DFT results

GGA-PBEsol predicts that CaHfAs2 in R-3m (-1% (0001) biaxial strain) has a lattice strain perpendicular to the (0001) planes of 0.861 %.
GGA-PBE predicts that a sheet of RuFeBr6 (-0.8% biaxial strain in its plane) (remark: doubtful) has a work function Φ of 5.68 eV.
r²SCAN predicts that antimony dioxide in P4_2/mnm has a mean atomic volume of 13.5 Å3/atom. In experiments on SbO2 (Pna21), the volume is 12.83 Å³/atom (diffraction).
MACE-MPA-0 (machine-learned potential) gives ZrGeSi2Se8 in I-4 a C11 of 60.28 GPa, a C12 of 62.56 GPa, a C13 of 38.36 GPa, a C33 of 44.91 GPa and a C44 of -13.66 GPa.
rev-vdW-DF2 predicts that B2NSb in P3m1 has a D_calc of 4.776 g/cm^3, an average nearest-neighbor distance ⟨dNN⟩ of 2.053 angstrom, an a-axis lattice constant of 2.745 angstrom, a c of 16.77 angstrom and a mean radius of the first coordination shell around the antimony site of 2.603 angstrom.
GGA-PBE predicts that Hf3NbO8 in Pm-3m (+3% (001) biaxial strain) (remark: doubtful: the average over energy may be far from the value at the Fermi level itself, and can even change the other way) has a DOS near EF (about ±0.4 eV) of 0.332 states/eV per atom.
GGA-PBE predicts that SnH2 in Fm-3m has a mean atomic volume of 13.0 Å3/atom.
r²SCAN+D3(BJ) predicts that hafnium(IV) oxide in Pca2_1 has a total energy with respect to the P42/nmc structure of -26.87 meV atom⁻¹.